## Ag2BeGeSe4 (I-42m)
r2SCAN meta-GGA results
volume: 23.0 Å³ per atom

## TiW5N6 (P3m1)
GGA-PBEsol results
volume: 11.6 Å³ per atom

## ordered Sc0.5In0.25Al0.25N (Pm), under uniaxial strain of +1% in the [010] direction
MACE-MPA-0 (machine-learned potential) results
volume: 13.7 Å³ per atom

## ordered La2GaAl2Sn0.5Ge0.5 (Imm2)
MACE-MPA-0 (machine-learned potential) results
volume: 24.9 Å³ per atom

## SnCsH2Br (Cm)
SOGGA results
volume: 27.6 Å³ per atom

## NiB (Cmcm)
HISS results
volume: 7.7 Å³ per atom
observed: volume = 8.02 Å³/atom (diffraction)

## Al5InAs3Sb3 (P3m1), -1.5% biaxial strain parallel to (11-20)
DFT-LDA results
volume: 25.7 Å³ per atom

## V3S2 (I4/mmm)
optB88-vdW results
volume: 14.9 Å³ per atom